- α-O<sub>8</sub>V<sub>2</sub>Zn<sub>3</sub>, Co<sub>Zn</sub> (site 1 of 2), on 1 of 6 sublattice sites: HSEsol calculated largest energy gap near the Fermi level 3.690 eV, calculated HOMO-LUMO energy gap ΔE<sub>HL</sub> 3.690 eV, total spin moment m<sub>s</sub> of the cell 3 Bohr magnetons, maximum site-projected spin moment 2.679 Bohr magnetons [measured: undoped O8V2Zn3 (Cmce): band gap 2.96 eV (powder, UV-vis absorption edge with integrating sphere)]
- BiO<sub>6</sub>VZn<sub>2</sub> (P-1), Ge<sub>Bi</sub>, on 1 of 4 sublattice sites: GGA-PBEsol total spin moment m<sub>s</sub> of the cell 1 Bohr magnetons, maximum site-projected spin moment 0.161 Bohr magnetons